monoclinic Li2PdPt2SN8 (space group No. 12) was studied in RPBE (remark: doubtful: it includes the strain energy of another functional's geometry), where its E_f equals 0.86 eV per atom.
monoclinic FeMoPSb (space group No. 6) was studied in DFT-PBE, where its E_f equals -0.15 eV per atom.
As measured, ZnSiP2 (I-42d) has a formation enthalpy of -123.9 kJ/mol. ZnSiP2 (space group P3m1) was studied in DFT-PBEsol, where its E_f equals -0.18 eV per atom.
When CuTlSe2 (I-42d) is measured, the formation enthalpy is -97.22 kJ/mol, or -0.2519 eV/atom (298 K, EMF with liquid electrolyte). chalcopyrite CuTlSe2 was studied in DFT-r2SCAN, where its E_f equals -0.30 eV per atom.
HfZr2N3 (space group P-3m1) was studied in r2SCAN+rVV10 (remark: doubtful: it includes the strain energy of another functional's geometry), where its E_f equals -2.08 eV per atom.
Within MACE-MPA-0 (machine-learned potential), tetragonal YNi2B2C (space group No. 139) is found to have an E_f of -0.54 eV per atom.
Within PET-OMat-S (machine-learned potential), orthorhombic ordered Hf2ZrAl0.75Ga0.25 (space group No. 42) is found to have an E_f of -0.14 eV per atom.
orthorhombic CsNa2BO3 (space group No. 59) was studied in DFT-PBEsol (remark: doubtful: it includes the strain energy of another functional's geometry), where its E_f equals -1.98 eV per atom.
monoclinic ordered In0.75Al0.25P (space group No. 8) was studied in SevenNet-l3i5 (machine-learned potential), where its E_f equals -0.33 eV per atom.
orthorhombic ordered Hf0.5Ti0.5Si2 (space group No. 38) was studied in DFT-PBE, where its E_f equals -0.56 eV per atom.
monoclinic ordered Na0.5Li0.5S (space group No. 12) was studied in PET-OMat-S (machine-learned potential), where its E_f equals -0.86 eV per atom.
monoclinic ordered Ga0.5In1.5O3 (space group No. 6) was studied in MACE-MPA-0 (machine-learned potential), where its E_f equals -1.76 eV per atom.
Within DFT-r2SCAN, orthorhombic ordered Mg0.25Zn0.25Cd0.5O (space group No. 38) is found to have an E_f of -1.70 eV per atom.
tetragonal Au3CuIn2 (space group No. 99) was studied in r2SCAN+D4 (remark: doubtful: it includes the strain energy of another functional's geometry), where its E_f equals -0.12 eV per atom.
tetragonal ordered Hf2Al0.75Ga0.25 (space group No. 89) was studied in RPBE (remark: doubtful: it includes the strain energy of another functional's geometry), where its E_f equals -0.29 eV per atom.
Within DFT-r2SCAN, rhombohedral ordered Cd0.5Zn0.5SnO3 (space group No. 146) is found to have an E_f of -1.67 eV per atom.